Q: What does DFT-PBEsol give for VFeCoSi in F-43m?
A: The net magnetic moment is 0.48 μB per atom.
Measurements on VFeCoSi (alloy, Fm-3m) find a saturation moment per atom of 0.525 μB (film, 10 K, saturation magnetisation).

Q: What does DFT (LDA) give for Ag2CdVTe4 in I-42m (-1% uniaxial strain along [001])?
A: The net magnetic moment is 0.13 μB per atom.

Task: estimate the MS-B86bl result for PrRuSi in P4/nmm (on the lattice of PrCoSi) (remark: 4f moments left out).
Answer: net magnetic moment 0.00 μB per atom

Task: estimate the HISS result for MoSe2 in Pa-3.
Answer: net magnetic moment 0.67 μB per atom